Computed values

According to r²SCAN, B1 CdSe (+1.5% [001] uniaxial strain) has a density of states within about 0.2 eV of the Fermi energy of 0.164 states/eV per atom, a mean Fermi velocity ⟨v_F⟩ of 3.107 10⁵ m/s, a strain-induced change in total energy of 1.282 meV/atom and a longitudinal stress in uniaxial tension (+) or compression (−) of 1.307 GPa.
At the r²SCAN+D3(BJ) level, TiTe2 (P63mc) (on the lattice of ZrTe2) (remark: doubtful: the average over energy may be far from the value at the Fermi level itself, and can even change the other way) shows a density of states within about 0.2 eV of the Fermi energy of 0.488 states/eV per atom.
According to PBEsol+DMFT, orthorhombic CoSe5Ta (Cmcm) has a long-time d-shell moment in the paramagnet (maximum over sites) of 0.247 μB, a largest instantaneous d-shell moment m_inst of 1.377 μB and a mass enhancement factor of 1.175.
At the r²SCAN level, D022 Al3Ti (remark: without LO-TO splitting) shows a maximum zone-center phonon frequency (no LO-TO splitting) of 362 cm⁻¹.
At the SevenNet-0 (machine-learned potential) level, rhombohedral Cl6InNa2Sc (R3) (ordered, space group R3, 50% unlike pairs) shows a Hill shear modulus of 7.24 GPa, a polycrystalline Young's modulus (Hill) of 19.15 GPa, an elastic constant C11 of 29.27 GPa, an elastic constant C12 of 14.88 GPa, an elastic constant C13 of 12.61 GPa and an elastic constant C33 of 24.38 GPa.
According to GGA-PBEsol, Zn5SeTe4 (I-4m2) has an electron band mass of 0.09 m₀.
According to r²SCAN+D3(BJ), HfTiS2Se2 (P-3m1) (+1% biaxial strain in the (0001) plane) has a mean atomic volume of 22.3 Å^3/atom.
At the LDA (VWN) level, tetragonal Ru8V (I4/mmm) shows a density of states within about 0.2 eV of the Fermi energy of 1.192 states/eV per atom.
At the GGA-PBEsol level, monoclinic CuGe2 (C2/m) shows an average of the 11 shortest interatomic distances from the Cu site of 2.793 Å.
According to MACE-MPA-0 (machine-learned potential), Ta3NbSn2O12 (P1) has a mean atomic volume of 13.5 Å^3/atom.
At the HSE06 level, ScPb2TaO6 (P21/c) (at 6 GPa) shows a mean atomic volume of 12.9 Å^3/atom.
According to GGA-PBEsol, tetragonal BiPd3 (I4/mmm) has a density of states within about 0.2 eV of the Fermi energy of 0.416 states/eV per atom, a mean Fermi velocity ⟨v_F⟩ of 5.386 10⁵ m/s, a Hill shear modulus of 31.69 GPa, a polycrystalline Young's modulus (Hill) of 88.88 GPa, an elastic constant C11 of 175.8 GPa and an elastic constant C12 of 140.0 GPa.
At the HSE06 level, SrIr2P2 (I4/mmm) (+3% uniaxial strain along [110]) shows a mean atomic volume of 18.7 Å^3/atom.
At the r²SCAN level, monoclinic Se5Te3V4 (Pm) shows a ΔH_f of -0.55 eV atom⁻¹.
According to GGA-PBEsol, Heusler AlCo2Ti (+2% [001] uniaxial strain) has a mean atomic volume of 12.0 Å^3/atom.
At the HSE06+D3 level, triclinic C10H10O4S2 (P-1) (under 4 GPa) shows a mean atomic volume of 8.5 Å^3/atom. In experiments on C10H10O4S2 (P-1) at ambient pressure, the volume is 10.29 Å³/atom (296 K, diffraction).
According to r²SCAN, Ru3Pt (Imm2) (on the lattice of Ru3Ni) has a bulk elastic modulus of 470 GPa.
According to HSE06, Cd5Ir6Al (Immm) has a theoretical bandgap of 0.00 eV.
At the r²SCAN50 level, orthorhombic Al5As4Sb (Imm2) (+3.6% (001) biaxial strain, out-of-plane dimension fixed) shows a theoretical bandgap of 3.73 eV.
At the MGGAC level, tetragonal PdSi2V2 (P4/mbm) shows a density of states within about 0.2 eV of the Fermi energy of 0.840 states/eV per atom.
According to SCAN, rhombohedral GaMg2NiO6 (R3) (lattice parameters set to Mg2PtGaO6 values) has a net spin moment of 0.10 μB/atom.
According to vdW-DF-cx, a sheet of GeSeTe (-1% biaxial strain in its plane) (remark: without LO-TO splitting) has a maximum zone-center phonon frequency (no LO-TO splitting) of 256 cm⁻¹.
At the HSE06 level, tetragonal CoCuTi2 (P4/mmm) (lattice parameters set to Ti2CoAu values) shows a theoretical bandgap of 0.00 eV.
At the PET-OMAD-S (machine-learned potential) level, Au2Ag3 (Immm) shows a mean atomic volume of 16.7 Å^3/atom.
At the rVV10 level, CS2 (Pnma) (at 1.5 GPa) shows a mean atomic volume of 22.2 Å^3/atom.
According to HSE12, orthorhombic Mo2NbS8Sn (Amm2) has a density of states within about 0.4 eV of the Fermi energy of 0.205 states/eV per atom.
According to SCAN+rVV10, tetragonal Al8Pb (I4/mmm) has a ΔH_f of 0.11 eV atom⁻¹.
At the GAM level, rhombohedral Pb3SSe4Sn2 (R3m) ((0001) biaxial strain, ε = -4.5%) shows a theoretical direct band gap of 0.865 eV.
At the TM level, tetragonal Pd6SbTa (P4/mmm) shows a density of states within about 0.2 eV of the Fermi energy of 0.583 states/eV per atom.
At the GGA-PBEsol level, orthorhombic Au2V (Cmcm) ((010) biaxial strain, ε = +3.6%) shows a longest center-to-vertex distance in the Au coordination polyhedron of 2.951 Å and a strain along the (010) plane normal of -2.241 %.
At the GGA-PBEsol level, hexagonal AlHfSc (P6_3/mmc) shows a lowest optical phonon frequency at Γ (imaginary shown as negative) of 59.71 cm⁻¹.
According to r²SCAN, rhombohedral BiRbS2 (R3m) has a Hill shear modulus of 22.31 GPa, a polycrystalline Young's modulus (Hill) of 56.65 GPa, an elastic constant C11 of 71.50 GPa, an elastic constant C12 of 27.20 GPa and an elastic constant C13 of 23.99 GPa.